First-principles data

rock-salt BaO (Fm-3m), at 1 GPa by LC-ωPBE → mean atomic volume 20.9 Å3/atom
orthorhombic HfZrPt2Ga4 (Amm2, orthorhombic) by DFT (PBEsol) → polycrystalline longitudinal elastic wave velocity vl 4.537 km/s, S-wave velocity of the polycrystalline material 2.309 km/s, Debye temperature from elastic wave velocities 303.1 K
rhombohedral La2Pd3Ge (R-3m, rhombohedral) by PET-OMat-S (machine-learned potential) → Voigt–Reuss–Hill shear modulus 14.93 GPa, isotropic Young's modulus in the Voigt–Reuss–Hill (VRH) scheme 42.52 GPa, stiffness matrix element C11 126.0 GPa, stiffness matrix element C12 75.96 GPa, stiffness matrix element C13 73.13 GPa, stiffness matrix element C33 136.8 GPa
rhombohedral KNa2Au3SbP (R3m, rhombohedral) by DFT (LDA) → mean atomic volume 23.0 Å3/atom
orthorhombic BaS3 (barium trisulfide) (Aea2, orthorhombic) by SOGGA → lowest ω_opt(Γ) (< 0 if imaginary) 47.39 1/cm
tetragonal TiCrRu2Ir4 (P4/mmm, tetragonal) by PET-OMat-S (machine-learned potential) → Debye temperature from elastic wave velocities 447.2 K
tetragonal SrCa2Zn (P4/mmm, tetragonal) by DFT (LDA) (remark: without LO-TO splitting) → top zone-centre optical mode 182 1/cm
orthorhombic Cs2Rb6TeSe3 (Fmm2, orthorhombic) by hybrid DFT (HSE06) → mean Se–neighbor distance (8 nearest neighbors) 3.563 Å
monoclinic Y2AgF8 (C2/m, monoclinic), using the La2AgF8 cell parameters by PET-MAD-S 1.6 (machine-learned potential) (remark: without LO-TO splitting) → top zone-centre optical mode 433 1/cm
cubic SrPdF6 (Fm-3m, cubic), using the CaPdF6 cell parameters by evGW0@PBEsol → calculated E_gap 7.14 eV
trigonal NaSnAs (P3m1, trigonal) by DFT (PBEsol) (remark: doubtful) → static dielectric constant κ 18.6
orthorhombic PdB (Cmcm, orthorhombic) by r2SCAN+rVV10 → mean atomic volume 10.3 Å3/atom
orthorhombic ScTaN2O (Pmc2_1, orthorhombic) by MACE-MPA-0 (machine-learned potential) (remark: without LO-TO splitting) → top zone-centre optical mode 851 1/cm
tetragonal BeLi2Cl4 (I-42m, tetragonal), using the BeLi2Br4 cell parameters by DFT (r2SCAN) → static dielectric constant κ 5.6
monoclinic digallium triselenide, (001) biaxial strain, ε = +0.8% by DD-r2SCANH → calculated E_gap 2.41 eV; vs expt.: unstrained Ga2Se3 (β, Cc): band gap 1.96 eV (300 K, indirect, electroabsorption)
monoclinic MgCdPb4S2Se4 (Cm, monoclinic) by DFT (r2SCAN) (remark: doubtful: two programs disagree under PBEsol) → electron band mass 0.26 m₀
triclinic TiSe2Cl2 (P-1, triclinic) by PET-OMAD-S+D3(BJ) (machine-learned potential) → heat of formation -1.14 eV/atom
tetragonal HfTiNbN3 (I4mm, tetragonal) by DFT (PBEsol) → lowest ω_opt(Γ) (< 0 if imaginary) 132.0 1/cm
tetragonal Ni2PtFe (P4/mmm, tetragonal) by PBEsol+SOC → calculated E_gap 0.00 eV
rhombohedral ZnSiO3 (zinc metasilicate) (R32, rhombohedral) by DFT (PBEsol) → lowest ω_opt(Γ) (< 0 if imaginary) 85.97 1/cm, average ε∞ 3.939, average κL at room temperature 6.692 W m-1 K-1, lattice thermal conductivity κ⊥ (normal to c) at room temperature 6.153 W m-1 K-1, average κL at room temperature (isotopically pure) 6.786 W m-1 K-1, orientationally averaged refractive index in the long-wavelength limit 1.985; vs expt.: ZnSiO3 (amorphous): refractive index 1.65 (at 589 nm)
trigonal Na2ThBr3Cl3 (P31m, trigonal) by rVV10 → heat of formation -2.08 eV/atom
LaS2 (Immm) by r2SCAN+SOC → mean atomic volume 26.7 Å3/atom; vs expt.: LaS2 (Pnma): volume 22.93 Å³/atom (diffraction)
ZnAg (P-3m1) by DFT (PBEsol) → DOS near EF (about ±0.2 eV) 0.276 states/eV per atom, average vF 10.06 10⁵ m/s, orientationally averaged unscreened plasma frequency 8.246 eV, unscreened plasma energy in the basal plane 7.995 eV, intraband plasma energy for polarisation parallel to the c axis 8.725 eV, product of resistivity and electron mean free path, averaged over directions 9.233 10⁻¹⁶ Ω m²
ZnIn2Se4 (R3m) by rVV10 → mean atomic volume 27.6 Å3/atom; vs expt.: ZnIn2Se4 (I-4): volume 26.60 Å³/atom (diffraction)